Simulation summary

According to PBE, AgPt in P-6m2 has a volume per atom of 16.5 Å^3/atom. According to PBEsol, zincblende AlSb (pressure: 3 GPa) has a volume per atom of 27.7 Å^3/atom. In the lab, AlSb (F-43m) at ambient pressure shows a volume of 28.86 Å³/atom (diffraction). At the MACE-MPA-0+D3(BJ) (machine-learned potential) level, HfSiO4 in Ima2 (at 3 GPa) shows a volume per atom of 18.7 Å^3/atom. As measured, HfSiO4 (I41/amd) at ambient pressure has a volume of 10.73 Å³/atom (diffraction). According to PBE, FeCrAs<sub>2</sub> in #164 has a volume per atom of 15.0 Å^3/atom. At the PET-OMat-S (machine-learned potential) level, TiSiO4 in P-3m1 (at 2 GPa) shows a volume per atom of 20.2 Å^3/atom. At the PBEsol level, Ga<sub>4</sub>Ti<sub>5</sub> in #193 shows a volume per atom of 15.5 Å^3/atom. Measurements on it find a volume of 16.21 Å³/atom (diffraction). According to PBEsol, Al<sub>2</sub>Ga<sub>2</sub>SiO<sub>8</sub> in #8 (ε<sub>biax</sub> = +1.5% in the (001) plane) has a volume per atom of 10.3 Å^3/atom. At the optB88-vdW level, WTiS<sub>3</sub>Se in #156 shows a volume per atom of 19.7 Å^3/atom. At the PET-OMat-S (machine-learned potential) level, InYN<sub>2</sub> in #65 shows a volume per atom of 13.9 Å^3/atom. According to optB88-vdW, L12 ScPt3 in Pm-3m has a volume per atom of 16.1 Å^3/atom. As measured, it has a volume of 15.50 Å³/atom (diffraction). According to GFN1-xTB (tight binding), Ge<sub>3</sub>Si in #8 (ε<sub>biax</sub> = +1.5% in the (001) plane) has a volume per atom of 24.1 Å^3/atom. At the r2SCAN level, NbTaSe<sub>5</sub> in #10 shows a volume per atom of 28.9 Å^3/atom. At the PET-MAD-S 1.6 (machine-learned potential) level, ZrNi4As2 in P42/mnm (+2% biaxial strain in the (001) plane) shows a volume per atom of 13.4 Å^3/atom. At the optB88-vdW level, gamma-GeTe in Pnma shows a volume per atom of 29.1 Å^3/atom. When GeTe (Fm-3m) is measured, the volume is 27.27 Å³/atom (diffraction). According to PBEsol, SnSi4C3Ge2 in R3m has a volume per atom of 15.2 Å^3/atom. At the MACE-MPA-0 (machine-learned potential) level, Nb<sub>4</sub>TaN<sub>5</sub> in #38 (ε<sub>biax</sub> = +1.6% in the (010) plane) shows a volume per atom of 11.1 Å^3/atom.